Benchmark for CaNi2Si2 (I4/mmm)

Lattice constant a
- expt.: 3.987 Å (diffraction)
- calculated, DFT-PBEsol: 3.948 Å
- calculated, DFT-PBE: 4.002 Å

Lattice constant c
- expt.: 9.672 Å (diffraction)
- calculated, DFT-PBE: 9.661 Å
- calculated, DFT-PBEsol: 9.577 Å